| Compound | Space group | Method | Result | experiment |
|---|---|---|---|---|
| orthorhombic Tl3InZr2O10 | Pmc2_1 | HSE06 hybrid DFT | computed direct gap Eg^dir 1.86 eV; computed band gap including spin-orbit coupling 1.69 eV | - |
| monoclinic Li4MgZn11In20Te8Se36 | C2 | HSE06 hybrid DFT | computed direct gap Eg^dir 1.75 eV | - |
| AlTe | P63/mmc | HSE06 hybrid DFT | computed direct gap Eg^dir 2.80 eV; computed band gap including spin-orbit coupling 1.84 eV; density 3.79 g/cm3; energy relative to competing phases 5 meV atom⁻¹ | - |
| hexagonal SrGa6Al6O19 | P6_3mc | HSE06 hybrid DFT | computed direct gap Eg^dir 4.92 eV; computed band gap including spin-orbit coupling 4.92 eV | - |
| YScO2(O2) | Cm | HSE06 hybrid DFT | computed direct gap Eg^dir 5.60 eV; computed band gap including spin-orbit coupling 5.47 eV | - |
| monoclinic Ba4TaN4 | C2/c | r2SCAN meta-GGA | computed direct gap Eg^dir 0.58 eV | - |
| tetragonal Zn2TeSe | I-42d | HSE06 hybrid DFT | computed direct gap Eg^dir 2.13 eV; computed band gap including spin-orbit coupling 1.93 eV; density 5.40 g/cm3; energy relative to competing phases 15 meV atom⁻¹ | ZnSe0.5Te0.5 (alloy, F-43m): band gap = 2.3 eV |
| trigonal Sr2CaF6 | P-3m1 | HSE06 hybrid DFT | computed direct gap Eg^dir 9.18 eV | - |
| monoclinic KBa3MgTa3N8 | P2_1/c | HSE06 hybrid DFT | computed direct gap Eg^dir 3.30 eV; computed band gap including spin-orbit coupling 3.30 eV | - |
| Mg2Ga4O2S5Cl2 | P-3m1 | HSE06 hybrid DFT | computed direct gap Eg^dir 1.70 eV | - |
| NaCl-type BaTe | - | HSE06 hybrid DFT | computed direct gap Eg^dir 2.71 eV; computed band gap including spin-orbit coupling 2.01 eV | - |
| orthorhombic YB3O6 | Ibam | HSE06 hybrid DFT | computed direct gap Eg^dir 7.18 eV; computed band gap including spin-orbit coupling 6.91 eV; density 3.69 g/cm3; energy relative to competing phases 2 meV atom⁻¹ | - |
| orthorhombic SrTcO3 | Pnma | HSE06 hybrid DFT | computed direct gap Eg^dir 2.72 eV; density 6.32 g/cm3; energy relative to competing phases -56 meV atom⁻¹ | - |
| orthorhombic CoSc2HfO6 | Ibca | r2SCAN+U+rVV10 | computed direct gap Eg^dir 3.43 eV; computed band gap including spin-orbit coupling 3.42 eV | - |
| Ca3CdZnAs2S2 | R-3m | HSE06 hybrid DFT | computed direct gap Eg^dir 1.52 eV | - |
| orthorhombic Mg3TeSe2 | Imm2 | HSE06 hybrid DFT | computed direct gap Eg^dir 3.02 eV; computed band gap including spin-orbit coupling 2.90 eV | - |
| tetragonal Li2SiN2 | I-42d | HSE06 hybrid DFT | computed direct gap Eg^dir 6.00 eV | - |
| rhombohedral LaBiOS2 | R-3m | r2SCAN+rVV10 | computed direct gap Eg^dir 1.68 eV | LaBiOS2 (tetragonal layered, CeOBiS2 type, P4/nmm): band gap = 1.0 eV (powder, diffuse reflectance) |
| tetragonal Al2SiS | I-42d | HSE06 hybrid DFT | computed direct gap Eg^dir 2.14 eV; density 2.19 g/cm3 | - |
| monoclinic Sc2Hf3N6 | C2/m | HSE06 hybrid DFT | computed direct gap Eg^dir 2.24 eV; computed band gap including spin-orbit coupling 1.38 eV | - |
| monoclinic Li2Ti6O13 | C2/m | r2SCAN meta-GGA | computed direct gap Eg^dir 3.43 eV | band gap = 3.52 eV (powder) |